B3LYP gives K$_3$B$_6$O$_{10}$Br (space group R3m) an a of 10.166 Å and a c-axis length of 9.073 Å. In experiments on K3B6O10Br (R3m), a = 10.115, c = 8.859 Å (293 K, diffraction).